r²SCAN run on tetragonal Ge2SiC (space group No. 115) finished: cell volume per atom = 16.4 Å³ per atom
r²SCAN run on cubic W-Ag compound W3Ag (space group No. 221) finished: ρ(300 K) = 12.7 uOhm cm
LDA run on AgPd3 (space group Pm-3m) finished: DOS near EF (about ±0.4 eV) = 0.895 states/eV per atom
r²SCAN run on trigonal Ir-Rh-Al compound IrRhAl2 (space group No. 156) finished: Debye characteristic temperature from elastic data = 362.1 K
r²SCAN run on rocksalt LiCl (space group No. 225), -1.5% biaxial strain in the (110) plane finished: strain energy Es = 1.984 meV atom⁻¹, average in-plane stress (σxx + σyy)/2 (tensile > 0) = -1.239 GPa
PET-OMAD-S (machine-learned potential) run on CaAl2Si2-type BaMg2As2 finished: shear modulus (VRH average) = 32.47 GPa, VRH Young's modulus = 79.12 GPa, single-crystal elastic constant C11 = 88.15 GPa, single-crystal elastic constant C12 = 28.97 GPa, single-crystal elastic constant C13 = 25.15 GPa, single-crystal elastic constant C33 = 86.59 GPa
GGA-PBEsol run on tetragonal NbZr2CN2 (space group No. 107) finished: cell volume per atom = 11.6 Å³ per atom
GGA-PBE run on zinc-blende AlAs (space group F-43m) finished: directional harmonic mean hole mass ⟨1/mh*⟩⁻¹ = 0.238 m0
LDA run on tetragonal Ti2VCN2 (space group No. 139) finished: cell volume per atom = 9.0 Å³ per atom
PET-OMAD-S (machine-learned potential) run on B2 CsCl finished: cell volume per atom = 33.5 Å³ per atom; vs experiment: volume 35.04 Å³/atom (diffraction)
PET-OMAD-S (machine-learned potential) run on Cd2TiSnO6 (space group R3) finished: cell volume per atom = 12.4 Å³ per atom
LDA run on trigonal lead cadmium sulfide (Pb2CdS3) (space group No. 164) (remark: doubtful) finished: mean clamped-ion dielectric constant = 15.47, polarization-averaged long-wavelength refractive index = 3.933
GGA-PBEsol run on rhombohedral B2AsSb (space group No. 160) finished: cell volume per atom = 15.8 Å³ per atom
GGA-PBEsol run on galena (PbS) (remark: without LO-TO splitting) finished: highest optical phonon frequency at Γ = 74 cm-1; vs experiment: highest zone-centre phonon 65 cm⁻¹ (at 300 K)
GGA-PBEsol run on antiperovskite La3InN (space group No. 221) finished: bulk modulus = 72 GPa
GGA-PBEsol run on tetragonal KHF2 finished: unit-cell edge length a = 5.616 Å, unit cell dimension c = 6.733 Å, crystal density = 2.443 g/cm^3, ⟨dNN⟩ = 1.544 Å, min. K–1NN distance = 2.735 Å, distance from potassium to the furthest atom in its first coordination sphere = 2.735 Å; vs experiment: a = 5.67, c = 6.81 Å (tetragonal), density 2.37 g/cm³